CsLi<sub>2</sub>(OH)<sub>3</sub> (space group Cmcm, no. 63) | HSE | computed direct band gap: 5.80 eV
K<sub>5</sub>Te<sub>3</sub> (space group I4/m, no. 87) | HSE | computed direct band gap: 1.00 eV
Al2SiS (space group I-42d) | HSE | computed direct band gap: 2.14 eV
fergusonite LaNbO4 (space group C2/c) | r²SCAN | computed direct band gap: 4.40 eV [experimental value: optical gap = 4.35 eV (from a fit that allows for excitons, at an unstated temperature, by diffuse reflectance, on a powder)]
MgAl2Se4 (space group I-4) | HSE | computed direct band gap: 3.78 eV
AlSiSe (space group R-3m, no. 166) | HSE | computed direct band gap: 2.41 eV
SrPb2SnTe4 (space group R-3m) | HSEsol | computed direct band gap: 1.08 eV | density: 6.98 g/cm^3 | E<sub>compound</sub> − E<sub>competing</sub> phases: 22 meV per atom
CaB<sub>2</sub>C<sub>6</sub> (space group Fmm2, no. 42) | HSE | computed direct band gap: 1.13 eV
hexagonal GaP | HSE | computed direct band gap: 2.17 eV | computed band gap with SOC: 2.13 eV [experimental value: GaP (wurtzite, P63mc): band gap = 2.13 eV (nanostructure, 4 K)]
KZnAs (space group P6<sub>3</sub>/mmc, no. 194) | HSE | computed direct band gap: 1.16 eV | computed band gap with SOC: 1.06 eV
ThSe<sub>2</sub>Br<sub>2</sub> (space group P-1, no. 2) | HSE | computed direct band gap: 2.82 eV
ZrWO<sub>4</sub> (space group P2/c, no. 13) | HSE | computed direct band gap: 1.66 eV | computed band gap with SOC: 1.47 eV
Al<sub>8</sub>SiO<sub>14</sub> (space group Pmc2<sub>1</sub>, no. 26) | HSE | computed direct band gap: 5.12 eV
Rb2LiRuH6 (space group P-3m1) | HSE | computed direct band gap: 2.48 eV
Ga<sub>2</sub>SbP (space group I-42d, no. 122) | HSE | computed direct band gap: 1.61 eV
Eu<sub>2</sub>MgH<sub>6</sub> (space group P-3m1, no. 164) | HSE | computed direct band gap: 2.23 eV | density: 5.30 g/cm^3